Calculated properties

compound  space group  case  expt.  theory  remark  result
AgAl  R-3m  on the lattice of InAl  -  PBEsol  -  electronic density of states near the Fermi level (within about 0.2 eV) 0.414 states/eV per atom; average v_F 10.05 10⁵ m/s
InAlO3  R3m  -  -  PBEsol  -  volume per atom 11.3 Å^3/atom
orthorhombic WHfO4 (tungsten hafnium oxide)  Cmmm  -1.2% isotropic strain within the (001) plane  -  PBE  -  electronic density of states near the Fermi level (within about 0.2 eV) 0.774 states/eV per atom; energy relative to the unstrained structure 3.612 meV per atom; avg. in-plane stress (+ = tension) -3.483 GPa
Ag3Sb  Pm-3m  -  -  rSCAN  -  electronic density of states near the Fermi level (within about 0.2 eV) 0.276 states/eV per atom; average v_F 11.06 10⁵ m/s
rhombohedral In6O (indium oxide)  R-3m  -  -  r2SCAN  -  electronic density of states near the Fermi level (within about 0.4 eV) 0.297 states/eV per atom
AuCu2I3  P3m1  +2.4% uniaxial strain along [11-20]  -  GLLB-SC  -  average electron effective mass 0.14 m0
Zn2SnSiO6  R3  -  -  PBEsol  -  density 6.105 g/cm³; average nearest-neighbor distance ⟨d_NN⟩ 1.878 Å; unit-cell edge length a 5.073 Å; c 13.68 Å; average nearest-neighbor distance at the 6-coordinate Sn site 2.062 Å
monoclinic ordered PbSe0.5Te0.5  Pm  -  -  MS2  doubtful  average electron effective mass 0.13 m0
rhombohedral CdCl2 (cadmium chloride)  R-3m  -  -  vdW-DF-cx  -  max. Γ phonon freq. (computed cell) 236.3 cm^-1
monoclinic RuNiGe2 (ruthenium nickel germanide)  P2_1  -  -  PET-OMat-S (machine-learned potential)  -  minimum optical phonon frequency ω_min at the Γ point (imaginary modes negative) 103.4 cm^-1
rhombohedral Sc2Se2Te  R3m  -1% isotropic strain within the (0001) plane  -  PBE+D3(BJ)  -  energy relative to the unstrained structure 1.811 meV per atom; avg. in-plane stress (+ = tension) -1.127 GPa
MnPt5Ni6  P4/mmm  -2% biaxial strain in the (001) plane  -  r2SCAN  -  out-of-plane strain normal to (001) 2.953 %
rhombohedral HgIn intermetallic  R-3m  -  volume 24.25 Å³/atom (diffraction)  LDA  -  volume per atom 23.8 Å^3/atom
monoclinic Mg2CdZn5O8 (magnesium cadmium zinc oxide)  Cm  -  -  LDA  -  calculated E_g (direct) 0.834 eV
tetragonal HfV2N3 (hafnium vanadium nitride)  I4/mmm  -  -  MACE-MPA-0 (machine-learned potential)  -  ΔE_f -1.31 eV/atom
tetragonal ScNaInHg intermetallic  P4/nmm  -  -  PBE  without LO-TO splitting  highest phonon wavenumber at q = 0 (without LO–TO splitting) 220 cm^-1